Calculated properties

PBEsol predicts that AsGaIn<sub>5</sub>N<sub>5</sub> (space group P3m1) has an electronic density of states near the Fermi level (within about 0.4 eV) of 0.127 states/eV per atom, a VRH shear modulus G of 33.46 GPa, a Young's modulus E in the Hill approximation of 91.37 GPa, a single-crystal elastic constant C11 of 173.9 GPa, a single-crystal elastic constant C12 of 82.27 GPa and a single-crystal elastic constant C13 of 76.78 GPa.

PBEsol predicts that Ga4Al3PAs6 (space group R3m) (+1.5% uniaxial strain along [0001]) has a total energy per atom referenced to zero strain of 2.039 meV atom⁻¹ and a uniaxial tensile stress (negative in compression) of 1.946 GPa.

PET-OMat-S (machine-learned potential) predicts that BaCaFeO<sub>5</sub>Sr (space group Imm2) has a transverse wave speed c<sub>T</sub> in a polycrystalline solid of 2.941 km s⁻¹ and a Debye temperature Θ<sub>D</sub> from the average sound velocity of 399.6 K.

r²SCAN gives B3 calcium telluride (at 1.5 GPa) a static dielectric constant ε<sub>0</sub> of 5.9.

r2SCAN+SOC predicts that La3SeS2 (space group P-3m1) has a computed band gap of 0.00 eV.

DSH predicts that MgO<sub>6</sub>SiY<sub>2</sub> (space group I4/m) has a computed direct band gap of 6.631 eV.

SCAN+rVV10 predicts that Se<sub>4</sub>Ta<sub>3</sub>Te<sub>4</sub>W (space group P3m1) has an electronic density of states near the Fermi level (within about 0.4 eV) of 0.615 states/eV per atom.

PBEsol predicts that ScSb3Ga4O12 (space group P2) has a computed band gap of 1.73 eV.

r²SCAN predicts that TaCr2Mn (space group F-43m) (+2.4% biaxial strain in the (111) plane, other dimensions held) (remark: without LO-TO splitting) has a highest-frequency Γ mode without LO–TO splitting of 276 1/cm.

r²SCAN gives AlB2-type tantalum diboride a mean atomic volume of 9.1 Å^3/atom. Experimentally, it has a volume of 8.81 Å³/atom (diffraction).

HSE06 predicts that Cu<sub>2</sub>InPd<sub>4</sub>Sn (space group Cmmm) has a polycrystalline longitudinal sound velocity of 4.497 km s⁻¹, a transverse wave speed c<sub>T</sub> in a polycrystalline solid of 2.177 km s⁻¹ and a Debye temperature Θ<sub>D</sub> from the average sound velocity of 293.0 K.

EAM (force field) predicts that AgAl<sub>3</sub> (space group Pmmm) has a mean atomic volume of 16.7 Å^3/atom.